DFT results

With r²SCAN+D3(BJ)-ATM, we obtain for TiBrCl2 (No. 1) an atomic volume of 25 Å3/atom.

With r²SCAN, we obtain for MgScAlO4 (No. 74) a κ_l,avg (300 K) of 22.53 W m⁻¹ K⁻¹ and an orientation-averaged phonon thermal conductivity at room temperature for isotopically pure material of 22.68 W m⁻¹ K⁻¹. Experiment gives MgScAlO4 (R-3m) a thermal conductivity of 6.2 W/(m K) (295 K, dc heated bar).

With GGA-PBEsol, we obtain for Si3Sn (No. 221) (remark: doubtful) an electronic DOS in a window of about ±0.2 eV centered on the Fermi energy of 0.385 states/eV per atom.

With HSE, we obtain for HfZr3Hg2 (No. 99) an electronic DOS in a window of about ±0.2 eV centered on the Fermi energy of 0.655 states/eV per atom, a Hill-averaged shear modulus G_H of 47.67 GPa, a VRH-averaged elastic modulus E of 125.3 GPa, a second-order elastic constant C11 of 174.6 GPa, a second-order elastic constant C12 of 62.68 GPa and a second-order elastic constant C13 of 101.2 GPa.

With vdW-DF-cx, we obtain for NbMnTe4 (P2/m) a net magnetic moment μ of 0.6 Bohr magnetons per atom.

With HSE, we obtain for In2Al3As3Sb2 (R3m) a calculated E_g (direct) of 0.281 eV.

With HSE, we obtain for RbZnGaBr6 (No. 149) (at the lattice parameters of RbZnInBr6) a calculated VBM–CBM gap of 3.6 eV.

With r²SCAN+D3(BJ), we obtain for Mg2Hg2SSe3 (No. 156) an atomic volume of 27 Å3/atom.

With GGA-PBEsol, we obtain for Cd2SePo (I-42d) an atomic volume of 32 Å3/atom.

Calculations on HfZr3O2 (No. 12) with GGA-PBEsol yield a longitudinal sound speed in the polycrystalline material of 5.966 km s⁻¹, an isotropic aggregate V_S of 3.461 km s⁻¹ and a Θ_D (elastic) of 460.4 K.

Calculations on HfSiO4 (I41/amd) (+2% biaxial strain in the (001) plane) with GGA-PBEsol yield a calculated E_g (direct) of 5.472 eV.

With PBEsol+D3(BJ), we obtain for MgZn8 (No. 139) a calculated VBM–CBM gap of 0.0 eV.

Calculations on InGa6As5Sb2 (No. 44) (-2% biaxial strain parallel to (001)) with r²SCAN yield a lattice parameter a of 4.060 Å, a b of 4.068 Å, a length of lattice vector c of 41.76 Å, a calculated density of 5.543 g/cc, a mean nearest-neighbor separation of 2.501 Å and a shortest As–X distance (X in the first shell) of 2.460 Å.

With LDA, we obtain for VSTe (No. 156) a net magnetic moment μ of 0.4 Bohr magnetons per atom.

With r²SCAN0, we obtain for Ag2LaYSe4 (No. 10) (at the lattice parameters of Na2LaYSe4) a calculated E_g (direct) of 3.729 eV.

Calculations on SrSc2TiO6 (No. 164) with r²SCAN yield an atomic volume of 13 Å3/atom.

With r²SCAN, we obtain for Cu2GeTe3 (Imm2) (-2.25% uniaxial strain along [001]) an atomic volume of 27 Å3/atom.

With r²SCAN, we obtain for NaCa2InCl6 (No. 146) an orientationally averaged effective hole mass (harmonic average) of 3.158 mₑ.

With r²SCAN, we obtain for MgPb3SnS5 (No. 160) a formation enthalpy of -0.8 eV/atom.

Calculations on HfMoN2 (No. 187) with BEEF-vdW yield an electronic DOS in a window of about ±0.4 eV centered on the Fermi energy of 0.462 states/eV per atom.

With r²SCAN, we obtain for LaIrAu (No. 187) an electronic DOS in a window of about ±0.2 eV centered on the Fermi energy of 0.967 states/eV per atom, an average electron speed at the Fermi level of 2.685 10⁵ m/s, a ħω_p (directional average) of 3.328 eV, a ħω_p,ab of 3.520 eV, an intraband plasma frequency ω_p (E ∥ c) of 2.906 eV and an orientation-averaged ρλ product of 15.34 10⁻¹⁶ Ω m².

Calculations on MoP2 (No. 36) (+2% biaxial strain parallel to (100)) with r²SCAN yield a lowest Γ-point phonon frequency excluding acoustic modes (imaginary reported as negative) of 206.9 cm^-1.

Calculations on ZrPt3B (Pm-3m) with optB88-vdW yield a lowest Γ-point phonon frequency excluding acoustic modes (imaginary reported as negative) of -117.0 cm^-1.

With HSE, we obtain for Mg3HgS3Te (No. 25) a calculated VBM–CBM gap of 1.6 eV.

Calculations on Ti3In (No. 221) with HISS (remark: doubtful) yield an average electron speed at the Fermi level of 3.530 10⁵ m/s.

Calculations on BiScSb2S6 (R3m) with r²SCAN+D3(BJ) yield an orientationally averaged effective hole mass (harmonic average) of 1.899 mₑ.

With SevenNet-l3i5 (machine-learned potential), we obtain for Rb2AuF (R-3m) an atomic volume of 34 Å3/atom.

With HSE, we obtain for CaAgLaGa (No. 216) (remark: doubtful: it includes the strain energy of another functional's geometry) a formation enthalpy of -0.5 eV/atom.

Calculations on MgBeZn4Se2Te4 (No. 8) with r²SCAN-L yield an atomic volume of 26 Å3/atom.

With r²SCAN+SOC, we obtain for TiRhNi2 (I4/mmm) (at 4.5 GPa) a net magnetic moment μ of 0.3 Bohr magnetons per atom.

With GGA-PBEsol, we obtain for InAl2GaAsSb3 (No. 6) an atomic volume of 29 Å3/atom.

Calculations on W3Mo5 (P4mm) (on the lattice of Ta3Mo5) with LDA (remark: doubtful) yield an electronic DOS in a window of about ±0.2 eV centered on the Fermi energy of 0.551 states/eV per atom.